Simulation summary

CsAu [Pm$\bar{3}$m], ε$_{biax}$ = +1% in the (001) plane
functional: DFT-PBEsol
theoretical density: 7.605 g/cm³
mean NN distance: 3.604 Å
minimum first-shell coordination distance d$_{min}$ of Cs: 3.604 Å
longest Cs bond length in the first coordination shell: 3.604 Å
strain perpendicular to the (001) plane: -1.049 %
experiment: unstrained CsAu (CsCl type, Pm-3m): density 7.065 g/cm³

NbTi$_{3}$N$_{4}$ [P4/mmm]
functional: DFT-PBEsol
theoretical density: 6.302 g/cm³
mean NN distance: 2.095 Å
cell length a: 3.013 Å
lattice parameter c: 8.490 Å
⟨d⟩ from the Nb site to its 6 NNs: 2.144 Å

AlGa2N2P [I-4m2]
functional: DFT-r2SCAN
theoretical density: 4.610 g/cm³
mean NN distance: 2.019 Å
cell length a: 3.411 Å
lattice parameter c: 13.96 Å
⟨d⟩ from the Ga site to its 4 NNs: 2.142 Å

CuRu$_{3}$ [P4/mmm]
functional: DFT-PBEsol
theoretical density: 11.74 g/cm³
mean NN distance: 2.619 Å
cell length a: 2.662 Å
lattice parameter c: 7.322 Å
⟨d⟩ from the Ru site to its 12 NNs: 2.640 Å

TiMoN [P3m1]
functional: DFT-PBEsol
theoretical density: 7.312 g/cm³
mean NN distance: 2.065 Å
cell length a: 2.992 Å
lattice parameter c: 4.622 Å
⟨d⟩ from the Ti site to its 3 NNs: 2.049 Å

BaPbSe2 [P4/mmm]
functional: DFT-PBEsol
theoretical density: 6.527 g/cm³
mean NN distance: 3.172 Å
mean nearest-neighbour (NN) distance of barium for a coordination number of 6: 3.173 Å
mean nearest-neighbour (NN) distance of lead for a coordination number of 6: 3.173 Å

Sn$_{2}$Si [I4$_{1}$/amd]
functional: DFT-PBEsol
theoretical density: 6.415 g/cm³
mean NN distance: 2.773 Å
cell length a: 5.449 Å
lattice parameter c: 9.259 Å
mean nearest-neighbour (NN) distance of tin for a coordination number of 6: 2.996 Å
mean nearest-neighbour (NN) distance of silicon for a coordination number of 6: 2.793 Å

HfIr$_{3}$ [Pm$\bar{3}$m], ε$_{biax}$ = +1.2% in the (001) plane
functional: DFT-PBEsol
theoretical density: 20.52 g/cm³
mean NN distance: 2.774 Å
minimum first-shell coordination distance d$_{min}$ of Ir: 2.774 Å
longest Ir bond length in the first coordination shell: 2.808 Å
strain perpendicular to the (001) plane: -1.231 %

B2 LuAu, ε$_{biax}$ = +1.5% in the (001) plane
functional: DFT-PBEsol
theoretical density: 14.45 g/cm³
mean NN distance: 3.028 Å
minimum first-shell coordination distance d$_{min}$ of Au: 3.028 Å
longest Au bond length in the first coordination shell: 3.028 Å
strain perpendicular to the (001) plane: -1.458 %

TiAl [P2/m]
functional: DFT-r2SCAN
theoretical density: 3.849 g/cm³
mean NN distance: 2.713 Å
cell length a: 4.566 Å
b-axis length: 3.096 Å
lattice parameter c: 7.152 Å
conventional unit-cell parameter β: 106.6 deg
experiment: TiAl (P4/mmm): density 3.91 g/cm³

β1-NiZn [P4/mmm]
functional: DFT-PBEsol
theoretical density: 8.982 g/cm³
mean NN distance: 2.481 Å
cell length a: 2.668 Å
lattice parameter c: 3.222 Å
⟨d⟩ from the Zn site to its 12 NNs: 2.543 Å
experiment: a = 2.76, c = 3.22 Å (β1, tetragonal AuCu type)

Cu [Fm-3m], -0.75% biaxial strain in the (001) plane
functional: DFT-PBEsol
theoretical density: 9.385 g/cm³
mean NN distance: 2.500 Å
minimum first-shell coordination distance d$_{min}$ of Cu: 2.500 Å
longest Cu bond length in the first coordination shell: 2.522 Å
strain perpendicular to the (001) plane: 0.994 %
experiment: unstrained Cu (Fm-3m): density 8.89 g/cm³ (rolled)

ordered Co$_{2}$Hf$_{0.5}$Zr$_{0.5}$Si$_{2}$ [Cmmm]
functional: DFT-PBEsol
theoretical density: 7.858 g/cm³
mean NN distance: 2.346 Å
cell length a: 5.228 Å
b-axis length: 9.552 Å
lattice parameter c: 5.228 Å
mean nearest-neighbour (NN) distance of hafnium for a coordination number of 16: 2.940 Å

perovskite MgCNi$_{3}$, ε$_{biax}$ = -1% in the (001) plane
functional: DFT-PBEsol
theoretical density: 6.661 g/cm³
mean NN distance: 2.028 Å
minimum first-shell coordination distance d$_{min}$ of C: 1.867 Å
longest C bond length in the first coordination shell: 1.898 Å
strain perpendicular to the (001) plane: 0.659 %

WMoB [P3m1]
functional: DFT-PBEsol
theoretical density: 12.69 g/cm³
mean NN distance: 2.154 Å
cell length a: 3.059 Å
lattice parameter c: 4.693 Å
⟨d⟩ from the B site to its 6 NNs: 2.156 Å

RbLaO$_{2}$ [R$\bar{3}$m]
functional: DFT-PBEsol
theoretical density: 5.510 g/cm³
mean NN distance: 2.578 Å
cell length a: 3.714 Å
lattice parameter c: 19.41 Å
⟨d⟩ from the O site to its 3 NNs: 2.447 Å
experiment: a = 3.739, c = 19.64 Å (diffraction)